First-principles data

Experimentally, LaVO4 (monoclinic monazite, P21/c) has a band gap of 3.5 eV (powder).
Q: What does G0W0 from r2SCAN give for tetragonal lanthanum vanadate [#141]?
A: The computed band gap by G0W0 is 5.21 eV.